Simulation summary

crystal & symmetry & case & functional & remark & result & measured \\
\hline
(100) Ta2CN surface & Imm2, orthorhombic & film thickness 7.4 Å & r²SCAN+SOC & - & E_vac − EF 4.48 eV & - \\
CaBe2Ge2 & P4/nmm, tetragonal & Zr(Ca), 1-in-8 replacement & GGA-PBEsol & - & mean density of states in a window of roughly ±0.4 eV centred on EF 0.186 states/eV per atom & - \\
ZrVSi & P4/nmm, tetragonal & - & AM05 & doubtful: it includes the strain energy of another functional's geometry & heat of formation -0.82 eV atom⁻¹ & - \\
(100) TiSiO4 surface & Cmmm, orthorhombic & film thickness 9.4 Å & DFT-LDA & - & E_vac − E_VBM 7.82 eV & - \\
(110) YLuN2 surface & P4/mmm, tetragonal & film thickness 4.7 Å & DFT-LDA & - & surface energy per unit area 1.28 J m⁻² & - \\
(110) WGeSi surface & I4mm, tetragonal & film thickness 9.2 Å & rev-vdW-DF2 & - & E_vac − EF 4.60 eV & - \\
TaGeSi & C2, monoclinic & - & GGA-PBE & doubtful: it includes the strain energy of another functional's geometry & heat of formation -0.31 eV atom⁻¹ & - \\
B1 ZrN & - & - & GGA-PBE & - & V/N 12.2 Å^3/atom & volume = 11.99 Å³/atom (diffraction) \\
NiAs-type CrSb & - & - & GGA-PBE & - & V/N 20.5 Å^3/atom & volume = 19.88 Å³/atom (diffraction) \\
BiSb3Te6 & P1, triclinic & neutral V(Te) (site 5 of 6), cell size N_atoms = 30 & r²SCAN+D3(BJ) & - & mean radial displacement of the defect's first coordination shell (positive outward) -0.195 Å; maximum host-atom displacement Δr_max 0.594 Å & - \\
Td-WTe2 & - & - & GGA-PBE & - & mean density of states in a window of roughly ±0.4 eV centred on EF 0.286 states/eV per atom & - \\
Na3LiBr2Cl2 & Cmm2, orthorhombic & - & GGA-PBE & - & mean high-frequency relative permittivity 2.290; n∞ (orientational average) 1.513 & - \\